Computed values

When rhombohedral CaO<sub>2</sub>Sr (R-3m) is calculated with CHGNet 0.3.0 (machine-learned potential), the volume is 15.9 Å^3/atom.
When rock-salt MgO (uniaxial [111] strain of +1%) is calculated with PET-MAD-S 1.6 (machine-learned potential), the volume is 9.3 Å^3/atom. As measured, unstrained MgO (Fm-3m) has a volume of 9.28 Å³/atom (77 K, diffraction).
We ran rVV10+U on orthorhombic O<sub>6</sub>Pb<sub>2</sub>TiZr (Pmm2) and found that its volume is 14.2 Å^3/atom.
We ran DFT-PBEsol on trigonal SiSn<sub>7</sub> (P3m1) and found that its volume is 33.0 Å^3/atom.
When As1 Br2 K1 Sr2 (P6̄m2, #187) is calculated with PBE+D2, the volume is 34.4 Å^3/atom.
We ran DFT-PBE on trigonal Au<sub>3</sub>In<sub>2</sub> (P-3m1) and found that its volume is 22.0 Å^3/atom.
We ran DFT-PBEsol on hexagonal CNTaW (P-6) and found that its volume is 11.2 Å^3/atom.
We ran DFT-PBEsol on tetragonal LaO<sub>4</sub>Ta (P-4m2) (at 4.5 gigapascals) and found that its volume is 12.0 Å^3/atom. When LaO4Ta (Cmc21) at ambient pressure is measured, the volume is 13.63 Å³/atom (diffraction).
When monoclinic HgLiO (C2/c) (at 2.5 gigapascals) is calculated with DFT-r2SCAN, the volume is 14.8 Å^3/atom.
When hexagonal BN<sub>2</sub>Sc (P-6m2) is calculated with rev-vdW-DF2, the volume is 11.0 Å^3/atom.
We ran revPBE on trigonal AsGa<sub>6</sub>P<sub>5</sub> (P3m1) (under biaxial strain of +1% in the (0001) plane) and found that its volume is 22.5 Å^3/atom.
We ran DFT-PBEsol on orthorhombic Hf<sub>2</sub>O<sub>8</sub>TiZr (C222) (under biaxial strain of +1.5% in the (001) plane) and found that its volume is 13.4 Å^3/atom.